First-principles data

Calculations on chalcopyrite ZnSnP2 (I-42d) with PBE (remark: the highest polar mode's) yield a νTO(Γ) of 337 cm^-1.
Calculations on wurtzite CdSe (P63mc) with vdW-DF3-opt2 yield a calculated minimum vertical gap between the valence and conduction bands of 0.41 eV. Experiment gives CdSe (P63mc) a band gap of 1.75 eV (n-type).
With r2SCAN0, we obtain for TeI4 (I41/amd) (on the r2SCAN+rVV10 structure) a calculated bandgap of 3.00 eV.
With G0W0 from PBE, we obtain for SbTeI (C2/m) (on the r2SCAN+rVV10 structure) a calculated bandgap of 1.27 eV. In experiments on SbTeI (phase not stated), the optical gap is 1.25 eV (along c, E parallel to c).
Calculations on cubic potassium fluoride (Fm3̄m, #225) with PBE yield an effective isotropic shear modulus μ of 16.7 GPa, a tensile modulus (isotropic) of 42.0 GPa, an effective isotropic Poisson ratio of 0.259, an elastic tensor component C11 of 58.9 GPa, an elastic tensor component C12 of 14.1 GPa and an elastic tensor component C13 of 14.1 GPa. As measured, it has a shear modulus of 16.7 GPa (NaCl structure, polycrystal, 298 K, Voigt-Reuss-Hill average of single-crystal constants, from single-crystal elastic constants), a Young's modulus of 41 GPa, a Poisson's ratio of 0.28, a C11 of 68.63 GPa (single crystal, 200 K) and a C12 of 15.2 GPa (cubic, single crystal, 295 K).
With PBE+D3, we obtain for CsOs2O6 (Fd-3m) a mean atomic volume of 14.7 Å³/atom.
With rev-vdW-DF2, we obtain for hexagonal Sc₅Sn₃ (P6₃/mcm, #193) a formation enthalpy of -0.72 eV/atom.
With optB88-vdW, we obtain for tetragonal cesium superoxide a formation enthalpy of -1.08 eV/atom. When it is measured, the formation enthalpy is -286.2 kJ/mol (single crystal, 298 K).
With RPBE, we obtain for monoclinic Li₂MoO₃(TeO₃) (P2₁/c, #14) a formation enthalpy of -1.68 eV/atom.
Calculations on tetragonal titanium beryllide with LAK yield a formation enthalpy of -0.15 eV/atom.
With HSE06, we obtain for defect chalcopyrite HgIn2Te4 (I-4) a mean atomic volume of 36.2 Å³/atom. In experiments on it, the volume is 33.81 Å³/atom (diffraction).
Calculations on rhombohedral sodium indate (R3̄m, #166) with RPBE yield a unit-cell edge length a of 3.315 Å and a c-axis length of 16.901 Å. As measured, NaInO2 (R-3m) has a = 3.235 Å (rhombohedral delafossite, hexagonal setting).
With vdW-DF-cx, we obtain for gallium nitride (remark: without LO-TO splitting) a highest phonon wavenumber at q = 0 (without LO–TO splitting) of 673 cm^-1. When GaN (P63mc) is measured, the highest zone-centre phonon is 692 cm⁻¹ (300 K, inelastic x-ray scattering).
With G0W0 from r2SCAN, we obtain for elpasolite cesium sodium bismuth chloride (geometry optimized at the r²SCAN+rVV10 level) a calculated bandgap of 6.16 eV. In the lab, it shows an optical gap of 3.1 eV (powder, diffuse reflectance).
Calculations on Cr2O3 (R-3c) with HSEsol (remark: of the electrons alone, at long wavelengths) yield a refractive index of 2.32 and a linear birefringence of 0.0431. In the lab, Cr2O3 (R-3c) shows a refractive index of 2.5 (at 671 nm).
With RPBE, we obtain for orthorhombic KV₂O₄(IO₃)₃ (Ima2, #46) (remark: it relaxed far from the starting structure) a mean atomic volume of 24.2 Å³/atom. As measured, KV2O4(IO3)3 (Ima2) has a volume of 15.30 Å³/atom (293 K, diffraction).
Calculations on PdPb2 (I4/mcm) with revPBE+D3 yield a longitudinal velocity of sound of 2.98 km s⁻¹, a shear-wave speed of 1.39 km s⁻¹ and a TD of 164 K. When it is measured, the Debye temperature is 152 K (calorimetric, low-temperature specific heat).
Calculations on half-Heusler titanium cobalt antimonide (F4̄3m, #216) with PBE yield an effective isotropic shear modulus μ of 75.8 GPa, a tensile modulus (isotropic) of 193 GPa, an effective isotropic Poisson ratio of 0.273, an elastic tensor component C11 of 260 GPa, an elastic tensor component C12 of 82.7 GPa and an elastic tensor component C13 of 82.7 GPa. Experimentally, it has a Young's modulus of 196 GPa (half-Heusler, polycrystal, spark plasma sintered, PEM).
Calculations on åkermanite (dicalcium magnesium disilicate) with PBEsol yield a bulk modulus K of 91 GPa. In experiments on Ca2MgSi2O7 (P-421m), the bulk modulus is 93.5 GPa (powder, synchrotron X-ray diffraction).
Calculations on rocksalt niobium carbide with LAK yield a total magnetic moment per atom of 0.00 μ_B/atom.
Calculations on cubic Cd₄As₂Br₃ (Pa3̄, #205) with PBE0 yield a formation enthalpy of -0.62 eV/atom.
With HSEsol, we obtain for tetragonal Rb₂Cu₂TiS₄ (P4₂/mcm, #132) a unit-cell edge length a of 5.560 Å and a c-axis length of 13.109 Å. As measured, it has a = 5.605, c = 13.154 Å (153 K, X-ray diffraction).
Calculations on orthorhombic antimony trifluoride (Ama2, #40) with PBE0 yield a calculated bandgap of 6.50 eV. In experiments on SbF3 (Ama2), the optical gap is 4.3 eV (UV-vis-NIR absorption edge).
Calculations on eta-TiNi₃ with PBEsol yield a bulk modulus K of 217 GPa.